DFT results

Task: estimate the rSCAN result for SrPtGa6 in P4/mmm.
Answer: formation energy per atom -0.55 eV atom⁻¹

Task: estimate the DFT-PBEsol result for CrGaB2O6 in R-3 (+1.5% [0001] uniaxial strain).
Answer: lattice parameter along the a axis 4.568 Å, cell length c 14.38 Å, mass density 4.587 g/cm³, average nearest-neighbor distance 1.505 Å, smallest first-neighbour distance of chromium 1.993 Å and maximum first-shell bond length around chromium 1.993 Å

Q: What does DFT-HSE06 give for MgZnBi4Se8 in R3m?
A: The formation energy per atom is -0.48 eV atom⁻¹.

Q: What does MGGAC give for ZrTaAu8 in P4/m?
A: The computed band gap is 0.00 eV.

Q: What does BEEF-vdW give for Ni2CoAl3 in Cmmm?
A: The density of states within about 0.2 eV of the Fermi energy is 0.572 states/eV per atom.

As measured, U3O8 (Amm2) has a formation enthalpy of -3536 kJ/mol (298 K, combustion calorimetry).
Task: estimate the DFT-r2SCAN result for U3O8 in Cmmm (optimized from a Cmmm geometry).
Answer: formation energy per atom -3.43 eV atom⁻¹

Q: What does DFT-PBEsol give for Zr2GaB in R-3m (remark: without LO-TO splitting)?
A: The highest-frequency Γ mode without LO–TO splitting is 504 cm⁻¹.

Task: estimate the DFT (LDA) result for TiSeS4 in P2/m (-3.6% biaxial strain in the (100) plane).
Answer: energy at which optical absorption first reaches 10 per micrometre 0.934 eV, power reflection coefficient at 589 nm 36.50 %, index of refraction at 589 nm 3.369, extinction coefficient κ (λ = 589 nm) 1.461, index of refraction at 193 nm 0.907 and extinction coefficient κ (λ = 193 nm) 1.961

Task: estimate the DFT-PBEsol result for Ru2NiAl in Fm-3m (under biaxial strain of +1% in the (001) plane).
Answer: volume per atom 12.7 Å3/atom

When PbO (P4/nmm) at ambient pressure is measured, the smallest direct gap is 2.84 eV (300 K, optical absorption).
Q: What does v2-sregTM give for β-PbO (at p = 1 GPa)?
A: The computed smallest direct gap is 2.304 eV.

Task: estimate the PET-OMAD-S (machine-learned potential) result for ScSn2N3 in P-3m1.
Answer: C44 53.13 GPa, Poisson's ratio (Voigt–Reuss–Hill average) 0.315, polycrystalline longitudinal sound velocity 5.951 km s⁻¹, polycrystalline transverse sound velocity 3.094 km s⁻¹ and Debye temperature ΘD from the average sound velocity 438.2 K

Task: estimate the GFN1-xTB (tight binding) result for Ga4AlAs5 in I-4 (under biaxial strain of +0.5% in the (001) plane).
Answer: lowest q = 0 optical phonon frequency ν_opt (minus sign if imaginary) 73.19 cm⁻¹

As measured, NiMoO4 (P2/c) has a band gap of 1.7 eV (polycrystal, 295 K, optical reflectance edge).
Task: estimate the DFT-HSE06 result for wolframite-type NiMoO4 in P2/c.
Answer: computed band gap 2.81 eV

Q: What does DFT (LDA) give for LiGeBiSe3 in P3m1 (remark: without LO-TO splitting)?
A: The highest-frequency Γ mode without LO–TO splitting is 255 cm⁻¹.

Q: What does DFT-HSE06 give for Ba2SrWO6 in C2/m (under biaxial strain of +0.75% in the (010) plane)?
A: The computed smallest direct gap is 4.453 eV, the energy relative to the unstrained structure is 0.908 meV atom⁻¹ and the mean in-plane stress (negative in compression) is 1.437 GPa.

Task: estimate the DFT-PBEsol result for ZrTi2V6 in C2/m (keeping the ZrTi2Nb6 lattice).
Answer: density of states within about 0.2 eV of the Fermi energy 1.656 states/eV per atom, Voigt–Reuss–Hill shear modulus 10.90 GPa, VRH-averaged elastic modulus E 30.72 GPa, Poisson's ratio (Voigt–Reuss–Hill average) 0.409, polycrystalline longitudinal sound velocity 3.712 km s⁻¹ and polycrystalline transverse sound velocity 1.458 km s⁻¹

Q: What does SCAN0 give for RbCrSe2 in C2/c?
A: The magnetic moment is 0.00 μB/atom.

Task: estimate the HSEsol result for Pd2Se3 in R-3m (at p = 1 GPa).
Answer: computed band gap 0.00 eV

Task: estimate the TPSS result for CoPt3GeSi3 in Pm (under biaxial strain of -0.8% in the (010) plane).
Answer: density of states within about 0.2 eV of the Fermi energy 0.285 states/eV per atom

Q: What does MACE-MPA-0 (machine-learned potential) give for Cu5Co6Ga in Cmmm (remark: without LO-TO splitting)?
A: The highest-frequency Γ mode without LO–TO splitting is 247 cm⁻¹.

Q: What does WC give for YPd4Cu2Ga in R-3m (remark: doubtful: it includes the strain energy of another functional's geometry)?
A: The formation energy per atom is -0.54 eV atom⁻¹.

Task: estimate the vdW-DF2 result for Yb4Bi2O in I4/mmm.
Answer: B0 46 GPa

Task: estimate the EAM (force field) result for PdFe6 in C2/m.
Answer: volume per atom 12.0 Å3/atom

Q: What does SOGGA11-X give for Mg2Zn2S2TeSe in Pm (keeping the Mg2Cd2S2TeSe lattice)?
A: The computed band gap is 3.58 eV.